We ran r2SCAN on LaThTaO6 (space group Cc) and found that its volume is 14 Å³ per atom.
We ran r2SCAN on SrMgTiO4 (space group #11) and found that its volume is 13 Å³ per atom.
When Sr2ScP2Cl (space group #164) (treated as non-magnetic) is calculated with r2SCAN, the volume is 26 Å³ per atom.
When YNi12Si6 (space group #166) is calculated with PBE, the volume is 13 Å³ per atom.
When GdO(OH) (space group #129) is calculated with r2SCAN, the volume is 11 Å³ per atom.
When Ba2Ti2O5 (space group #123) is calculated with r2SCAN, the volume is 14 Å³ per atom.
When AuAsTe (space group #19) is calculated with r2SCAN+D4, the volume is 26 Å³ per atom.
We ran r2SCAN+rVV10 on TaRhSn (space group #189) and found that its volume is 17 Å³ per atom.
When Rh2BeGe (space group #225) is calculated with r2SCAN, the volume is 12 Å³ per atom.
When PdSb2 (space group #58) is calculated with r2SCAN, the volume is 24 Å³ per atom. In the lab, PdSb2 (Pa-3) shows a volume of 22.45 Å³/atom (diffraction).
When LiCaUF8 (space group I-4) is calculated with r2SCAN, the volume is 14 Å³ per atom.
We ran r2SCAN on Li4MnOCl4 (space group Cm) and found that its volume is 16 Å³ per atom.